Computed values

[DFT-PBE] AlB2-type niobium diboride (P6/mmm, No. 191), at 4 GPa: computed band gap = 0.00 eV [experiment: NbB2 (AlB2 type, P6/mmm) at ambient pressure: band gap = 0 eV (a metal, no gap)]
[HSE06@PBE] BeTe2Zn (P-4m2, No. 115): computed band gap = 2.40 eV
[hybrid DFT (HSE06)] HfPbPd (F-43m, No. 216), on the lattice of HfPdSn: computed band gap = 0.50 eV
[GLLB-SC] Ruddlesden-Popper Ba2SnO4 (I4/mmm), -0.8% uniaxial strain along [001]: computed band gap = 5.23 eV
[PBEsol+SOC] aluminum antimonide, +3% uniaxial strain along [001]: computed band gap = 0.79 eV [experiment: unstrained AlSb (zincblende, F-43m): band gap = 1.62 eV]
[DFT-PBE] zinc germanium nitride (R-3m, No. 166): computed band gap = 0.68 eV [experiment: ZnGeN2 (Pna21): band gap = 3.2 eV (powder, diffuse reflectance at room temperature)]
[DFT-PBEsol] AuInPd2Sn (P3m1, No. 156): computed band gap = 0.00 eV
[hybrid DFT (HSE06)] GeNiTi half-Heusler: computed band gap = 0.86 eV
[DFT (LDA)] AlGa2P2Sb (I-4m2, No. 119): computed band gap = 0.45 eV
[HSE06@PBE] B1 sodium fluoride, +1% biaxial strain in the (001) plane: computed band gap = 8.34 eV [experiment: unstrained NaF (Fm-3m): band gap = 11.9 eV]
[HSE06@PBE] hexagonal zinc(II) selenide: computed band gap = 2.40 eV [experiment: band gap = 2.8 eV (wurtzite)]
[HSE06@PBE] As2CaMg2 (P-3m1, No. 164), at 4 GPa: computed band gap = 1.82 eV
[DFT (LDA)] boron nitride (P-6m2, No. 187), at 3 GPa: computed band gap = 4.11 eV [experiment: BN (P-6m2) at ambient pressure: optical gap = 6.04 eV (deep-UV cryogenic micro-photoluminescence of the exciton)]
[vdW-DF-cx] HfTiC (R3m): computed band gap = 0.00 eV
[LDA+SOC] AuIn2 (Fm-3m), -3% biaxial strain in the (001) plane: computed band gap = 0.00 eV [experiment: unstrained AuIn2 (Fm-3m): band gap = 0 eV (a metal, no gap)]
[HSE06@PBE] F3Mg3N (Pm-3m, No. 221): computed band gap = 5.25 eV